LDA gives AgPd2Au (Cmmm) a wavenumber of the lowest-lying optical phonon at the Brillouin zone centre (negative if imaginary) of -45.08 cm⁻¹.
PET-OMAD-S (machine-learned potential) predicts that CuInSn₂P₄ (I-4) (under +3.6% shear between [100] and [001]) has an energy relative to the unstrained structure of 4.035 meV atom⁻¹ and a σ_shear of 1.552 GPa.
PBE+SOC gives SnSi₃ (C2) (lattice parameters set to GeSi₃ values) a mean density of states in a window of roughly ±0.2 eV centred on EF of 0.178 states/eV per atom.
Measurements on Mn3PdN (Pm-3m) find a = 3.979 Å (diffraction). PBEsol predicts that antiperovskite Mn₃PdN (remark: not the ground state) has a unit-cell parameter a of 3.855 Å, a ρ of 8.267 g/cm³ and an average nearest-neighbor distance of 2.087 Å.
HSE03 gives a sheet of PtZrTiS6 an ionisation energy of 6.55 eV.
WC gives La₂BiAlO₆ (I4/m) a calculated minimum direct energy gap of 2.593 eV.
PBE predicts that Fe₂MnNiB₄ (Pm) has a mean density of states in a window of roughly ±0.2 eV centred on EF of 0.384 states/eV per atom, a spin polarization near EF of -44.60 % and a maximum site-projected spin moment of 1.617 μ_B.
LDA gives Al8Te3Se3S2 (Pm) a conduction-band effective mass of 0.56 m0.
PBE+D3(BJ) gives HfTiSe₄ (P-3m1) a bulk modulus B0 of 39 GPa.
PBEsol predicts that AgPb₃ (I4/mmm) (-1.5% (100) biaxial strain) has a c-axis lattice parameter of 9.389 Å, a ρ of 11.43 g/cm³, an average nearest-neighbor distance of 3.282 Å, a shortest Ag nearest-neighbour distance of 3.265 Å, a maximum distance from Ag to its first-shell neighbors of 3.415 Å and a lattice strain Δd/d0 of the (100) planes of 2.650 %.
PBE gives a sheet of VS₂ an ionisation energy of 5.97 eV.
PBEsol gives Li₃PS₄ (I-42m) (uniaxial strain ε = +1% along [110]) a wavenumber of the lowest-lying optical phonon at the Brillouin zone centre (negative if imaginary) of 90.78 cm⁻¹.
LDA gives ScSbSe₂Te (R3m) a conduction-band effective mass of 1.06 m0.
PBE+D3(BJ) gives HfSeS (P-3m1) (-3% (0001) biaxial strain) a lattice strain Δd/d0 of the (0001) planes of 1.230 %.
vdW-DF predicts that Sc2AuGaGe2 (Pmm2) has an atomic volume of 19.6 Å³ per atom.
PBEsol predicts that ScInAl₂N₄ (I-4) has a conduction-band effective mass of 0.31 m0.
PET-OMat-S (machine-learned potential) predicts that GeSi7 (P-43m) has a wavenumber of the lowest-lying optical phonon at the Brillouin zone centre (negative if imaginary) of 125.7 cm⁻¹.
TPSS gives Hf3MoN4 (Imm2) (on the lattice of Hf3ZrN4) a mean density of states in a window of roughly ±0.2 eV centred on EF of 0.438 states/eV per atom.
PBE predicts that Cd₇Al (P4/mmm) has a calculated bandgap of 0.00 eV.
rev-vdW-DF2 gives W₃MoTe₈ (P-6m2) a ρ of 9.001 g/cm³, an average nearest-neighbor distance of 2.742 Å, a unit-cell parameter a of 3.549 Å, a c-axis lattice parameter of 28.21 Å and an average distance from the Te site to its 3 nearest neighbors of 2.742 Å.
PBEsol predicts that Pb₂HfSnO₆ (P4mm) (lattice parameters set to Pb₂TiSnO₆ values) has a conduction-band effective mass of 0.31 m0.
PBEsol+U predicts that RbKMnF₄ (I4mm) has an atomic volume of 17.0 Å³ per atom.
PET-OMat-S (machine-learned potential) gives Co3Ni2Si10 (R-3m) (-1.5% biaxial strain in the (11-20) plane) an atomic volume of 12.7 Å³ per atom.
PBE gives SmMnCo3B (P6/mmm) a unit-cell parameter a of 5.107 Å and a c-axis lattice parameter of 6.816 Å.
PBEsol predicts that Ge₂SSe (R-3m) (at 0.5 GPa) has a unit-cell parameter a of 3.847 Å, a c-axis lattice parameter of 18.81 Å, a ρ of 5.295 g/cm³, an average nearest-neighbor distance of 2.699 Å, a shortest Se nearest-neighbour distance of 2.760 Å and a maximum distance from Se to its first-shell neighbors of 2.760 Å.
PBE gives SbIn2Bi3 (P-6m2) a unit-cell parameter a of 4.316 Å, a c-axis lattice parameter of 12.05 Å, a ρ of 8.357 g/cm³, an average nearest-neighbor distance of 3.177 Å, a shortest Sb nearest-neighbour distance of 3.208 Å and a maximum distance from Sb to its first-shell neighbors of 3.208 Å.
In experiments on Sn (Fd-3m), the bulk modulus is 42.5 GPa (semiconducting form). optB86b-vdW gives alpha-Sn a bulk modulus B0 of 39 GPa.
When La2O3 (C-form, Ia-3) is measured, the optical gap is 5.6 eV (film, onset of strong absorption, UV absorption edge). PBE gives La₂O₃ (P-3m1) a calculated minimum direct energy gap of 3.982 eV.
PET-OMAD-S (machine-learned potential) gives TaVO₅ (Cm) (+4.5% strain along the [100] axis, no transverse cell relaxation) an energy relative to the unstrained structure of 21.39 meV atom⁻¹ and a stress along the uniaxial loading direction (positive for tension) of 11.40 GPa.
PBEsol predicts that Mg5ZnS6 (C2/m) (+2% uniaxial strain along [100]) has a calculated minimum direct energy gap of 1.994 eV.
PBEsol gives PbSnO₃ (P4mm) (lattice parameters set to PbTiO₃ values) an average nearest-neighbor distance of 2.081 Å and an average distance from the Sn site to its 5 nearest neighbors of 1.973 Å.
SCAN gives Na₂PbO₂ (C2/c) a harmonic mean of the directional hole effective masses of 5.416 m0.